Calculated properties

At the non-SCC DFTB+LJ (tight binding) level, a two-dimensional (2D) nanosheet of r-BN (R3m) (1 layer) shows a calculated E_gap of 3.94 eV. As measured, BN (R3m) has an optical gap of 6.15 eV (film, 1 layer, 4 K, deep-UV reflectance contrast).
At the GW (G0W0@PBE) level, tetragonal ordered BTa0.5Nb0.5O4 (I-4m2) shows a calculated E_gap of 4.31 eV.
At the PBE+D3(BJ) level, a two-dimensional (2D) nanosheet of monoclinic ordered Sn0.5Ge0.5S2 (P2/m) (2 layers) shows a calculated E_gap of 0.87 eV.
At the GW (G0W0@PBE) level, tetragonal ordered Al0.25In0.5Ga0.25P (P-42m) shows a calculated E_gap of 1.91 eV. When Al0.25In0.5Ga0.25P (alloy, F-43m) is measured, the band gap is 2.25 eV (disordered alloy, at direct-indirect crossover composition).
At the DFT-PBE level, the (100) surface of CoCuSi2 (Pmn21) (5.1 Å film) shows a calculated E_gap of 0.00 eV.
At the DFT-PBEsol level, the (001) surface of Ti2Cu (I4/mmm) (15.9 Å film) shows a calculated E_gap of 0.00 eV.
At the DFT-PBEsol level, rutile HfO2 (P42/mnm) shows a calculated E_gap of 3.83 eV. When HfO2 (amorphous) is measured, the band gap is 5.7 eV (electron energy loss spectroscopy).
At the HSE06+D4 level, orthorhombic As2 In3 P1 (Pmm2) shows a calculated E_gap of 0.66 eV. In experiments on As2 In3 P1 (alloy, F-43m), the band gap is 0.7 eV (0 K, transmission edge and photoluminescence).
At the hybrid DFT (HSE06) level, InGa2P3 (Cm) shows a calculated E_gap of 2.00 eV.
According to DFT (r2SCAN), trigonal Na4 O6 Se1 Te1 (P3) has a calculated E_gap of 3.88 eV.
According to HSE06@PBE, the (100) surface of monoclinic ordered Ge0.5Si0.5O2 (C2) (4.2 Å film) has a calculated E_gap of 6.05 eV.
According to HSE06@PBE, the (11-20) surface of CaFCl (P63/mmc) (3.9 Å film) has a calculated E_gap of 7.42 eV.